VSe₂ (space group P3̄m1), free-standing 2D crystal, number of layers: 1 by rev-vdW-DF2 => work function φ 5.3 eV [measured: VSe2 (P-3m1): work function 5 eV (film, 1 layer, 300 K, synchrotron photoemission)]
NiCuZn₂ (space group P4/mmm), (110) surface, slab thickness = 7.7 Å by GGA-PBEsol => work function φ 4.6 eV
CaCo₂P₂ (space group I4/mmm), (100) surface, slab thickness = 5.7 Å by GGA-PBEsol => work function φ 4.1 eV
Pt4InSb (space group C2/m), (010) surface, 5.9 Å film by RPBE => work function φ 4.6 eV
BiSbTe₃, neutral antisite Te on the Bi sublattice (Te_Bi) in a sheet, 20 atoms per supercell by PBE+D3(BJ) (remark: doubtful) => work function φ 4.6 eV
GeSSe (space group P3m1), free-standing 2D crystal, 2 ML by PBE+D3(BJ) (remark: doubtful) => work function φ 5.9 eV
SrAg₂Hg (space group Cmcm), (001) surface, slab thickness = 7.5 Å by GGA-PBE => work function φ 3.6 eV
CSi3 (space group P3m1), (11-20) surface, 10.1 Å film by r²SCAN+rVV10 => work function φ 4.7 eV
HfVN₂ (space group P6̄m2), (112̄0) surface, slab thickness = 7.1 Å by GGA-PBEsol => work function φ 2.9 eV
Zr₄C₃N (space group R3̄m), (112̄0) surface, slab thickness = 8.3 Å by GGA-PBE => work function φ 3.3 eV
Hf₂P₃I₃ (space group Pm), free-standing 2D crystal, 2 ML by GGA-PBE (remark: doubtful) => work function φ 4.1 eV
TiNbO₄ (space group I4̄m2), (100) surface, slab thickness = 3.9 Å by r²SCAN => work function φ 3.8 eV